Computed values

PET-OMat-S (machine-learned potential) gives Mn₃O₈SbZn₂ (R3̄m) (remark: not the ground state) a volume of 12.2 Å³/atom.

SevenNet-0 (machine-learned potential) predicts that CoCu₁₅ (P6̄m2) (remark: without LO-TO splitting) has a highest zone-center phonon of 236 cm-1.

DSH gives Ag₂BrClI₄ (Pm) a computed band gap of 2.80 eV.

DFT (r2SCAN) gives HfTa₄W₅ (P4/mmm) a volume of 17.1 Å³/atom.

DFT (r2SCAN) predicts that CaCoGe (P4/nmm) (at 6 GPa) has a lattice constant a of 3.967 Å, a lattice constant c of 6.596 Å, a density of 5.492 g/cm³, a mean distance to the nearest neighbour of 2.543 Å, a shortest distance from Ge to its first shell of neighbours of 2.351 Å and a longest distance from Ge to its first shell of neighbours of 2.351 Å.

DFT (r2SCAN) predicts that Ga₂Gd (P6/mmm) (+1% uniaxial strain along [1-100]) has a magnetic moment of 2.43 μB/atom.

EAM (force field) predicts that AgCo₄Ti₃ (P3m1) has an elastic constant C44 of 44.21 GPa, a Poisson's ratio (Hill average) of 0.348, a longitudinal speed of sound in a polycrystal of 5.355 km/s, a transverse speed of sound in a polycrystal of 2.586 km/s and an elastic Debye temperature of 355.4 K.

hybrid DFT (HSE06) gives Ge₄HfV₆Zr (Amm2) (+1.2% biaxial strain in the (001) plane) a computed band gap of 0.00 eV.

vdW-DF-cx predicts that γ-H₂Mg (Pbcn) (+1.6% uniaxial strain along [010], other dimensions held) has a hole mass (harmonic mean over directions) of 1.201 m_e.

DFT-LDA gives AlB₅N₄P₂ (R3) (+1% biaxial strain in the (0001) plane) a computed smallest direct gap of 2.507 eV.

PET-OMAD-S (machine-learned potential) gives CIn₂Zr (P6₃/mmc) (remark: doubtful: it relaxed to a cell whose proportions differ from the given one's by over 8%) a lowest optical phonon at the zone centre (negative if imaginary) of 53.43 cm⁻¹.

MACE-MPA-0 (machine-learned potential) gives BiClNdO₄Sb (I4/mmm) a shear modulus (Hill average) of 19.57 GPa, a Young's modulus (Hill average) of 53.97 GPa, an elastic constant C11 of 201.5 GPa, an elastic constant C12 of 48.00 GPa, an elastic constant C13 of 33.79 GPa and an elastic constant C33 of 89.80 GPa.

DFT (PBEsol) predicts that Cu₂Fe₃Ho (P6/mmm) has a magnetic moment of 1.59 μB/atom.

rev-vdW-DF2 predicts that Co3Cu5 (P4mm) (remark: doubtful: it includes the strain energy of another functional's geometry) has a formation energy of 0.11 eV/atom.

hybrid DFT (HSE06) gives SSn₂ (P6₃/mmc) a volume of 24.2 Å³/atom.

DFT (r2SCAN) predicts that Al₅GePt₄ (Cmmm) (on the lattice of Ru4Al5Ge) has a density of states within about 0.2 eV of the Fermi level of 0.243 states/eV per atom.

DFT (PBEsol) predicts that ZnTe (P63/mmc) has a lattice constant a of 4.479 Å, a lattice constant c of 6.460 Å, a density of 5.710 g/cm³, a mean distance to the nearest neighbour of 2.586 Å, a shortest distance from Te to its first shell of neighbours of 2.586 Å and a longest distance from Te to its first shell of neighbours of 2.586 Å. Experiment gives ZnTe (F-43m) a density of 5.64 g/cm³ (300 K).

mBEEF predicts that AgLuS₂ (I4₁md) has an electron effective mass of 0.30 m_e.

DFT (r2SCAN) predicts that LaN2 (Fm-3m) has a volume of 16.6 Å³/atom.

SCAN+rVV10 gives NbSSe (R3m) a volume of 20.9 Å³/atom.

PET-MAD-S 1.6 (machine-learned potential) gives O₄ScW (I4₁/a) a lowest optical phonon at the zone centre (negative if imaginary) of 40.48 cm⁻¹.

DFT (r2SCAN) predicts that SrMnSb2 (P4/nmm) has a formation energy of -0.77 eV/atom.

PBEsol+DMFT predicts that Ni₈Zr (I4/mmm) has a largest lasting moment of a d shell in the paramagnet of 0.206 μB, a largest instantaneous moment of a d shell of 1.028 μB and a mass enhancement of the quasiparticles of 1.870.

HSE06+D3 gives ClOYb (R3̄m) (-1% uniaxial strain along [11-20]) a lattice constant c of 28.01 Å, a density of 6.838 g/cm³, a mean distance to the nearest neighbour of 2.367 Å, a shortest distance from Cl to its first shell of neighbours of 2.720 Å, a longest distance from Cl to its first shell of neighbours of 2.738 Å and a mean transverse strain of 0.359 %. As measured, unstrained ClOYb (R-3m) has a = 3.723, c = 27.78 Å (powder X-ray diffraction).